Simulation summary

When Au5 Rb1 in P6/mmm, no. 191 (keeping the BaAu5 lattice) is calculated with DFT-PBE, the D(E) averaged from about 0.2 eV below to about 0.2 eV above E_F is 0.230 states/eV per atom.
When body-centered cubic Mo is calculated with optB86b-vdW, the D(E) averaged from about 0.2 eV below to about 0.2 eV above E_F is 0.631 states/eV per atom, the Voigt–Reuss–Hill shear modulus is 120.9 GPa, the Young's modulus (Voigt–Reuss–Hill average) is 315.8 GPa, the elastic stiffness coefficient c11 is 476.7 GPa, the elastic stiffness coefficient c12 is 169.6 GPa and the elastic stiffness coefficient c44 is 102.9 GPa. As measured, Mo (Im-3m) has a shear modulus of 119.64 GPa (polycrystal, 298 K), a Young's modulus of 317 GPa (bcc, 293 K), a C11 of 460 GPa (single crystal, 293 K, ultrasonic), a C12 of 176 GPa (single crystal, 293 K, ultrasonic) and a C44 of 109.2 GPa (bcc, 298 K).
When W3Pd2Si4 in C2/m is calculated with DFT (r2SCAN), the D(E) averaged from about 0.2 eV below to about 0.2 eV above E_F is 0.550 states/eV per atom.
When Ge1 In2 Mg1 O6 in P4/mmm, no. 123 is calculated with MS2, the D(E) averaged from about 0.2 eV below to about 0.2 eV above E_F is 0.226 states/eV per atom.
When Ag1 Cu1 In5 Sn1 in P4mm, no. 99 (external pressure of 1.5 GPa) is calculated with DFT-PBEsol (remark: doubtful), the D(E) averaged from about 0.2 eV below to about 0.2 eV above E_F is 0.340 states/eV per atom.
When fluorite-type AuAl2 is calculated with DFT (LDA), the D(E) averaged from about 0.2 eV below to about 0.2 eV above E_F is 0.303 states/eV per atom and the ⟨v_F⟩ is 10.93 10⁵ m/s.
When Cr3TaCN3 in P3m1 is calculated with DFT-PBEsol, the D(E) averaged from about 0.2 eV below to about 0.2 eV above E_F is 0.411 states/eV per atom.
We ran DFT (LDA) on NiPt in I41/amd and found that its D(E) averaged from about 0.2 eV below to about 0.2 eV above E_F is 1.631 states/eV per atom, its ⟨v_F⟩ is 2.370 10⁵ m/s, its spin polarization near E_F is -44.69 % and its largest local spin magnetic moment μ_spin is 0.670 μB. In the lab, Ni0.5Pt0.5 (alloy, Fm-3m) shows an ordered moment of 0.28 μB (for Ni, magnetic diffuse neutron scattering).
When Si4GeC3 in P-43m (+2% biaxial strain in the (001) plane) is calculated with DFT-PBEsol (remark: doubtful), the D(E) averaged from about 0.2 eV below to about 0.2 eV above E_F is 0.117 states/eV per atom.
When Te4 Ti1 W1 in P-6m2, no. 187 is calculated with r2SCAN+rVV10 (remark: doubtful: the k-mesh, or the interpolation on it, may be too coarse), the D(E) averaged from about 0.2 eV below to about 0.2 eV above E_F is 0.236 states/eV per atom.
We ran WC on ordered PtSi0.25Ge0.75 in Pm, no. 6 and found that its D(E) averaged from about 0.2 eV below to about 0.2 eV above E_F is 0.254 states/eV per atom.
We ran DFT-PBEsol on C1 Mo1 N1 Ti3 in Imm2, no. 44 ([010] axis strained uniaxially by +3%) and found that its D(E) averaged from about 0.2 eV below to about 0.2 eV above E_F is 0.448 states/eV per atom, its energy difference ΔE with respect to the unstrained lattice is 11.20 meV atom⁻¹ and its uniaxial stress (tension positive) is 9.493 GPa.
We ran DFT-PBE on HfTi2NbN4 in P2/m and found that its D(E) averaged from about 0.2 eV below to about 0.2 eV above E_F is 0.416 states/eV per atom.
When Cd1 Pb2 Se1 Te2 in I4mm, no. 107 ((001)-plane biaxial strain: +1%) is calculated with DFT (r2SCAN) (remark: doubtful), the D(E) averaged from about 0.2 eV below to about 0.2 eV above E_F is 0.033 states/eV per atom.
When Si2 Ta1 V1 in Pmmm, no. 47 is calculated with DFT (LDA), the D(E) averaged from about 0.2 eV below to about 0.2 eV above E_F is 0.594 states/eV per atom and the ⟨v_F⟩ is 5.283 10⁵ m/s.
We ran DFT-PBEsol on ordered CuGa1.5Al1.5 in P-4m2, no. 115 and found that its D(E) averaged from about 0.2 eV below to about 0.2 eV above E_F is 0.325 states/eV per atom.